Within r2SCAN+rVV10, Ru3SiSn2 in Cmmm, #65 is found to have a density of states within about 0.2 eV of the Fermi level of 0.296 states/eV per atom.
Within HSE12s, TaNbNi2 in P4/mmm is found to have a density of states within about 0.2 eV of the Fermi level of 0.725 states/eV per atom.
ordered BaGa0.5Al0.5 in R3m, #160 was studied in TM, where its density of states within about 0.2 eV of the Fermi level equals 0.684 states/eV per atom and its mean Fermi velocity equals 2.411 10⁵ m/s.
Within SCAN, IrMo2Ni in I4/mmm, #139 is found to have a density of states within about 0.2 eV of the Fermi level of 0.797 states/eV per atom and a mean Fermi velocity of 3.577 10⁵ m/s.
Within PBEsol, BaIrNiZn in R3m, #160 is found to have a density of states within about 0.2 eV of the Fermi level of 0.559 states/eV per atom, a mean Fermi velocity of 3.632 10⁵ m/s, a shear modulus (Hill average) of 25.86 GPa, a Young's modulus (Hill average) of 69.98 GPa, an elastic constant C11 of 186.8 GPa and an elastic constant C12 of 85.85 GPa.
Within HISS, AuV in P4/nmm, #129 is found to have a density of states within about 0.2 eV of the Fermi level of 0.454 states/eV per atom, a spin polarisation near the Fermi level of 1.61 % and a largest spin moment on one atom of 1.625 μB.
CoPd3 in I4/mmm, #139 was studied in optB86b-vdW, where its density of states within about 0.2 eV of the Fermi level equals 1.161 states/eV per atom, its mean Fermi velocity equals 2.880 10⁵ m/s, its spin polarisation near the Fermi level equals -61.99 % and its largest spin moment on one atom equals 2.048 μB. In experiments on CoPd3 (alloy, Fm-3m), the ordered moment is 2 μB (for Co, neutron diffuse scattering).
Within AM05, FO4Rb3 in I4/mmm, #139 is found to have a density of states within about 0.2 eV of the Fermi level of 1.444 states/eV per atom.